{"compound": "CoAg", "space_group": "P2_1/m", "method": "PBEsol+SOC", "magnetic moment [Bohr magnetons per atom]": 0.8}
{"compound": "Ag3Sn5", "space_group": "Pmmm", "method": "AM05", "formation energy [eV atom⁻¹]": 0.1}
{"compound": "ferroelectric lithium tantalate", "measured": "smallest direct gap 4.9 eV (298 K)", "method": "HSE06@PBE", "calculated lowest direct bandgap [eV]": 5.678}
{"compound": "Mo3Rh", "space_group": "Pm-3n", "method": "PET-OMat-S (machine-learned potential)", "lowest optical-branch frequency at the BZ center (negative for an imaginary mode) [cm⁻¹]": 113.1}
{"compound": "CrRuIrGa", "space_group": "R3m", "system": "-2% uniaxial strain along [1-100]", "method": "r2SCAN", "length of lattice vector a [Å]": 4.183, "cell length c [Å]": 10.42, "crystal density [g cm⁻³]": 12.93, "mean nearest-neighbour (NN) spacing [Å]": 2.553, "shortest Ru–X distance (X in the first shell) [Å]": 2.550, "largest Ru–ligand distance in the first coordination shell [Å]": 2.611}
{"compound": "C14H14B2N2O12Pt", "space_group": "P-1", "method": "r²SCAN+D3(BJ)", "lattice parameter b [Å]": 10.36, "cell length c [Å]": 12.18, "crystal density [g cm⁻³]": 2.361, "mean nearest-neighbour (NN) spacing [Å]": 1.151, "shortest C–X distance (X in the first shell) [Å]": 1.079, "largest C–ligand distance in the first coordination shell [Å]": 1.583}
{"compound": "KYbBr3", "space_group": "Pm-3m", "system": "-0.75% biaxial strain in the (111) plane", "method": "GAM", "remark": "4f levels left out", "E_strain [meV/atom]": 0.514, "mean in-plane stress σ∥ (positive = tensile) [GPa]": -0.213}
{"compound": "Sc2Ti2Ni7Pd5", "space_group": "I-42m", "system": "+1.5% isotropic strain within the (001) plane", "method": "MACE-MPA-0 (machine-learned potential)", "E_strain [meV/atom]": 4.392, "mean in-plane stress σ∥ (positive = tensile) [GPa]": 3.326}
{"compound": "Nd2MnIr4As3", "space_group": "P-4m2", "method": "r2SCAN", "formation energy [eV atom⁻¹]": -0.8}
{"compound": "Zr2CrWTa4C8", "space_group": "P-1", "method": "OFR2", "magnetic moment [Bohr magnetons per atom]": 0.1}
{"compound": "NbMo", "space_group": "C2/m", "method": "HSEsol", "mean atomic volume [Å^3/atom]": 16}
{"compound": "C8O4S2", "space_group": "Pnnm", "method": "DD-RSH-CAM", "calculated VBM–CBM gap [eV]": 3.6}
{"compound": "Sr2BiI", "space_group": "R-3m", "method": "PBEsol", "lowest optical-branch frequency at the BZ center (negative for an imaginary mode) [cm⁻¹]": 49.27}
{"compound": "HgZr2Mo", "space_group": "P4/mmm", "method": "r2SCAN", "crystal density [g cm⁻³]": 9.865, "mean nearest-neighbour (NN) spacing [Å]": 2.926, "length of lattice vector a [Å]": 3.448, "cell length c [Å]": 6.781, "average of the 14 shortest interatomic distances from the Hg site [Å]": 3.222}
{"compound": "KSrCO3F", "space_group": "P-6m2", "system": "-1% isotropic strain within the (0001) plane", "measured": "unstrained KSrCO3F (P-6m2): a = 5.26, c = 4.696 Å", "method": "PBEsol", "length of lattice vector a [Å]": 5.185, "cell length c [Å]": 4.712, "crystal density [g cm⁻³]": 3.113, "mean nearest-neighbour (NN) spacing [Å]": 1.829, "shortest F–X distance (X in the first shell) [Å]": 2.356, "largest F–ligand distance in the first coordination shell [Å]": 2.356}
{"compound": "Zr3SiAs", "space_group": "Cmcm", "method": "r2SCAN", "crystal density [g cm⁻³]": 5.975, "mean nearest-neighbour (NN) spacing [Å]": 2.631, "length of lattice vector a [Å]": 3.734, "lattice parameter b [Å]": 12.41, "cell length c [Å]": 9.037, "average of the 6 shortest interatomic distances from the As site [Å]": 2.644}
{"compound": "TiFe4In", "space_group": "F-43m", "system": "+1.6% isotropic strain within the (111) plane", "method": "WC", "remark": "doubtful", "magnetic moment [Bohr magnetons per atom]": 1.1}
{"compound": "CaGe2O5", "space_group": "P-1", "system": "+3% isotropic strain within the (010) plane", "measured": "unstrained CaGe2O5 (P-1): volume 11.35 Å³/atom (diffraction)", "method": "PET-MAD-S 1.6 (machine-learned potential)", "mean atomic volume [Å^3/atom]": 12}
{"compound": "Zr3VCN3", "space_group": "P4/mmm", "method": "PBEsol", "remark": "not the ground state", "density of states N(E) averaged over approximately EF ± 0.2 eV [states/eV per atom]": 0.484, "degree of spin polarisation around EF [%]": 30.76, "G_VRH [GPa]": 171.5, "Hill Young's modulus EH [GPa]": 421.4, "second-order elastic constant C11 [GPa]": 542.0, "second-order elastic constant C12 [GPa]": 102.8}
{"compound": "Fe6GaCd", "space_group": "P4/mmm", "method": "PET-OMat-S (machine-learned potential)", "formation energy [eV atom⁻¹]": 0.1}
{"compound": "Sb4S3", "space_group": "R-3m", "system": "-1% biaxial strain in the (0001) plane", "method": "MS-B86bl", "calculated VBM–CBM gap [eV]": 0.0}
{"compound": "La2YIn3S6", "space_group": "C2/m", "method": "HSE06", "calculated lowest direct bandgap [eV]": 2.243, "hole effective mass (harmonic mean over directions) [m_e]": 0.325}
{"compound": "SrPbMo2O8", "space_group": "I-4", "system": "lattice fixed to that of CaPbMo2O8", "method": "PBEsol", "hole effective mass (harmonic mean over directions) [m_e]": 1.664}
{"compound": "fcc cobalt", "system": "uniaxial strain ε = -1% along [001]", "measured": "unstrained Co (Fm-3m): volume 11.13 Å³/atom (291 K, diffraction)", "method": "EAM (force field)", "mean atomic volume [Å^3/atom]": 11}